zircon-type lutetium orthovanadate (I4$_1$/amd), uniaxial strain ε = -1% along [110]; r²SCAN; mean atomic volume: 13 Å3/atom [expt.: unstrained LuVO4 (I41/amd): volume 12.80 Å³/atom (298 K, diffraction)]
monoclinic GeCl$_3$F$_3$Si (C2/m), at 4 GPa; LDA; CBM effective mass: 0.80 m₀
CaLaFe4Ge4 (P4/mmm); MACE-MPA-0 (machine-learned potential) (remark: doubtful: it relaxed to a cell whose proportions differ from the given one's by over 8%); lowest q = 0 optical phonon frequency ν$_{opt}$ (minus sign if imaginary): 39.45 cm^-1
monoclinic HfMoPtS$_6$ (Cm); LDA (remark: doubtful: it includes the strain energy of another functional's geometry); E$_{form}$: -0.9 eV/atom